First-principles data

crystal & symmetry & system & method & remark & result & observed \\
\hline
K$_{3}$Ag$_{2}$AuAs$_{2}$ & C2/m, monoclinic & biaxially strained by +2.4% in the (001) plane & DFT-r2SCAN & - & longest As–X distance (X = first-shell neighbor) 2.550 Å; strain along the (001) plane normal -1.725 % & - \\
Sn2Pb2SSe3 & P3m1 & at 1.5 GPa & TASK & - & reciprocal of the direction-averaged inverse hole effective mass 0.309 m_e & - \\
MgPb$_{3}$Se$_{2}$Te$_{2}$ & Cmmm, orthorhombic & - & DFT (LDA) & doubtful: it includes the strain energy of another functional's geometry & E$_{form}$ -0.5 eV per atom & - \\
C6H7N3O3 & P21/c & +1.6% biaxial strain in the (001) plane, other dimensions held & N12 & doubtful & effective mass of electrons 4.99 m_e & - \\
Ba$_{2}$CuSi$_{2}$O$_{7}$ & P$\bar{4}$2$_{1}$m, tetragonal & P = 6 GPa & DFT-HSE06 & - & computed band-gap energy 3.7 eV & - \\
Ag2Au & P-3m1 & - & DFT-r2SCAN & - & elastic-constant Debye temperature T$_{D}$ 186.6 K & - \\
Nb$_{3}$CrC$_{3}$ & R3m, rhombohedral & - & MACE-MPA-0 (machine-learned potential) & - & E$_{form}$ -0.5 eV per atom & - \\
ZrV$_{2}$C$_{2}$ & Immm, orthorhombic & - & r2SCAN+SOC & - & V/N 12 Å^3/atom & - \\
Ag2GeS3 & Cc & - & DFT-HSE06 & - & computed band-gap energy 1.4 eV & Ag2GeS3 (Cmc21): band gap 2.04 eV (powder, UV-vis diffuse reflectance) \\
CoCuSn & I4mm, tetragonal & P = 8 GPa & DFT-PBEsol & - & density of electronic states g(E) within roughly 0.2 eV on either side of the Fermi level 0.575 states/eV per atom; average v$_{F}$ 4.078 10⁵ m/s; spin polarization P close to the Fermi level -18.15 %; maximum local spin moment 0.671 Bohr magnetons & - \\
Mn$_{3}$Co$_{4}$Si & I4/mmm, tetragonal & - & PET-OMat-S (machine-learned potential) & - & elastic modulus C$_{44}$ 138.8 GPa; Voigt-Reuss-Hill Poisson ratio ν$_{VRH}$ 0.293; longitudinal sound velocity v$_{l}$ (polycrystalline) 6.658 km/s; speed of sound (shear waves, polycrystal) 3.600 km/s; elastic-constant Debye temperature T$_{D}$ 532.2 K & - \\
CdHgSSe & Ima2, orthorhombic & - & PBE0 & - & computed band-gap energy 1.5 eV & - \\